Task: estimate the DFT-r2SCAN result for trigonal AlGa2Sb3 (P3m1) (under biaxial strain of +2% in the (10-10) plane).
Answer: strain energy Es 8.324 meV per atom and average of the two in-plane principal stresses (tension taken as positive) 2.229 GPa

Q: What does GFN1-xTB (tight binding) give for In3GaN4 (P3m1) (+1.5% biaxial strain in the (0001) plane)?
A: The volume per atom is 16.4 A^3/atom.

In the lab, Hf (P63/mmc) at ambient pressure shows a volume of 22.38 Å³/atom (diffraction).
Q: What does DFT-PBEsol give for hcp Hf (P63/mmc) (at 3 GPa)?
A: The volume per atom is 21.0 A^3/atom.

Q: What does RPBE give for Ag3IBr2 (P-3m1)?
A: The bulk elastic modulus is 28 GPa.

Measurements on unstrained MgO (rock-salt, Fm-3m) find a band gap of 7.8 eV (approximate).
Task: estimate the WC result for MgO (Fm-3m) (+2% uniaxial strain along [111]).
Answer: calculated energy band gap 4.48 eV

Q: What does PET-OMat-S (machine-learned potential) give for cubic Zn3LaB (Pm-3m) (at 4 gigapascals)?
A: The bulk elastic modulus is 85 GPa.

Task: estimate the B3LYP result for cubic Ti2ScKO6 (Fm-3m).
Answer: calculated min. direct gap 2.838 eV

Task: estimate the SevenNet-l3i5 (machine-learned potential) result for In2Ga3Sb5 (R3m) (+1% biaxial strain in the (0001) plane).
Answer: strain energy Es 1.286 meV per atom and average of the two in-plane principal stresses (tension taken as positive) 0.634 GPa

Task: estimate the DFT-PBEsol result for rhombohedral SnLi8O6 (R-3) (at 9 gigapascals).
Answer: electron effective mass 0.67 m₀

Measurements on ScN (Fm-3m) find a Debye temperature of 721 K.
Q: What does PET-OMAD-S (machine-learned potential) give for rock salt ScN (Fm-3m)?
A: The polycrystalline longitudinal elastic wave velocity vl is 9.634 km s⁻¹, the polycrystalline shear wave velocity is 6.075 km s⁻¹ and the elastic Debye temperature θD is 891.4 K.

Q: What does DFT-PBE give for a sheet of BiInPCl (remark: doubtful)?
A: The electron affinity χ is 5.24 eV.

Experimentally, Cs3Sb2Cl9 (P321) at ambient pressure has an optical gap of 2.86 eV (single crystal, 295 K, UV-vis absorption edge).
Task: estimate the DFT-PBEsol result for alpha-Cs3Sb2Cl9 (P321) (at 2 GPa).
Answer: calculated energy band gap 2.00 eV